Simulation summary

MACE-MPA-0 (machine-learned potential) run on PtAl7 (Pmmm) (remark: without LO-TO splitting) finished: highest zone-center phonon frequency = 321 cm⁻¹
r²SCAN run on CuPt-ordered In0.5Ga0.5Sb, +1.5% biaxial strain in the (0001) plane finished: energy relative to the unstrained cell = 4.229 meV/atom, mean in-plane stress, positive in tension = 1.392 GPa
GGA-PBE run on hexagonal LuIn2GaO6 (P-6m2) finished: lowest optical phonon at the zone centre (negative if imaginary) = 56.76 cm⁻¹, mean electronic relative permittivity = 4.638, long-wavelength refractive index (mean over directions) = 2.154
MEAM (force field) run on orthorhombic Mn2FeCo (Pmmm), +0.5% biaxial strain in the (001) plane (remark: doubtful: it relaxed to a cell whose proportions differ from the given one's by over 8%) finished: volume = 11.8 Å³ per atom
DFT-LDA run on cubic Tl2OsBr6 (Fm-3m) finished: volume = 26.8 Å³ per atom
GGA-PBE run on monoclinic FePtGe2 (P21), -1.2% biaxial strain in the (001) plane finished: lattice constant a = 4.733 Å, lattice constant b = 4.653 Å, lattice constant c = 5.420 Å, density = 11.03 g/cm³, mean distance to the nearest neighbour = 2.450 Å, shortest distance from Fe to its first shell of neighbours = 2.427 Å
Stillinger-Weber (force field) run on rhombohedral CdHgSSe (R3m), -2% biaxial strain in the (0001) plane finished: lowest optical phonon at the zone centre (negative if imaginary) = 64.92 cm⁻¹
PET-OMat-S (machine-learned potential) run on orthorhombic YAlO3 (Pnma) finished: volume = 10.4 Å³ per atom [experiment: YAlO3 (P63/mmc): volume 12.34 Å³/atom (diffraction)]
r²SCAN run on rhombohedral Ta3Ni4 (R-3) finished: density of states within about 0.4 eV of the Fermi level = 0.904 states/eV per atom
r2SCAN+D3(BJ) run on α-BeCl2 (Ibam) finished: volume = 21.6 Å³ per atom [experiment: volume 22.58 Å³/atom (diffraction)]
optB88-vdW run on tetragonal Tl2SbBi (P4/mmm), -2% uniaxial strain along [001] finished: computed band gap = 0.00 eV
r²SCAN run on hcp Ni, +1.6% uniaxial strain along [1-100] (remark: without LO-TO splitting) finished: highest zone-center phonon frequency = 290 cm⁻¹